[HSE06] KBPO4F (#9): theoretical E_g^dir = 8.24 eV, theoretical E_g^SOC = 8.23 eV
[HSE06] C9H19NO7 (#1): theoretical E_g^dir = 6.62 eV, theoretical E_g^SOC = 6.56 eV
[HSE06] C12H14O4S3 (#2): theoretical E_g^dir = 3.47 eV, theoretical E_g^SOC = 3.39 eV
[HSE06] Cs2KFeF6 double perovskite: theoretical E_g^dir = 6.37 eV
[HSE06] Tl3Bi2CrTe6 (#12): theoretical E_g^dir = 0.55 eV
[HSE06] Rb2CeBr6 (#14): theoretical E_g^dir = 2.73 eV, theoretical E_g^SOC = 2.50 eV, theoretical direct band gap with SOC = 2.50 eV
[HSE06] C10H10F6O (P-1): theoretical E_g^dir = 5.52 eV, theoretical E_g^SOC = 5.42 eV
[HSE06] Mg2RuO4 (#91): theoretical E_g^dir = 1.14 eV
[HSE06] K5OIBr2 (Immm): theoretical E_g^dir = 2.54 eV, theoretical E_g^SOC = 2.54 eV, theoretical direct band gap with SOC = 2.54 eV
[HSE06] Sr2Mn(BO3)2 (#12): theoretical E_g^dir = 4.83 eV
[HSE06] β-K2Hg3Ge2S8: theoretical E_g^dir = 2.99 eV, theoretical E_g^SOC = 2.33 eV, theoretical direct band gap with SOC = 2.97 eV [experiment: band gap = 2.7 eV]
[HSE06] ZnInON (#26): theoretical E_g^dir = 1.11 eV, theoretical E_g^SOC = 1.09 eV, theoretical direct band gap with SOC = 1.11 eV
[HSE06] Fr2RbPbF6 (#225): theoretical E_g^dir = 1.53 eV, theoretical E_g^SOC = 1.43 eV
[HSE06] Cu3VO4 (#121): theoretical E_g^dir = 2.00 eV, theoretical E_g^SOC = 1.80 eV [experiment: optical gap = 1.17 eV (roughly, at an unstated temperature, by diffuse reflectance, on a powder)]
[GW (G0W0@r2SCAN)] GaAlS3 (#9): theoretical E_g^dir = 3.95 eV, quasiparticle renormalization factor Z at the VBM = 0.77, Z(CBM) = 0.80, theoretical E_g^SOC = 3.95 eV, theoretical direct band gap with SOC = 3.95 eV
[HSE06] Ba2Be2PuO6 (#166): theoretical E_g^dir = 3.10 eV
[r2SCAN] CaMg3Ta2N6 (C2/m): theoretical E_g^dir = 1.37 eV, theoretical E_g^SOC = 1.17 eV
[HSE06] CsKO (#160): theoretical E_g^dir = 3.13 eV, theoretical E_g^SOC = 2.54 eV
[HSE06] Mg2GeO4 (Fd-3m): theoretical E_g^dir = 5.22 eV, theoretical E_g^SOC = 5.21 eV [experiment: Mg2GeO4 (spinel, Fd-3m): optical gap = 5.1 eV (film, spectroscopic ellipsometry)]
[HSE06] RbLi2BN2 (#139): theoretical E_g^dir = 4.88 eV, theoretical E_g^SOC = 4.45 eV
[HSE06] Pb2TeBr2 (#164): theoretical E_g^dir = 2.24 eV, theoretical E_g^SOC = 1.41 eV, theoretical direct band gap with SOC = 1.41 eV
[HSE06] Sr3CaS4 (#123): theoretical E_g^dir = 3.41 eV, theoretical E_g^SOC = 3.37 eV
[r2SCAN+rVV10] AgGaI4 (#82): theoretical E_g^dir = 2.69 eV, theoretical E_g^SOC = 2.37 eV
[HSE06] C4H4FN3O (#14): theoretical E_g^dir = 4.50 eV, theoretical E_g^SOC = 4.01 eV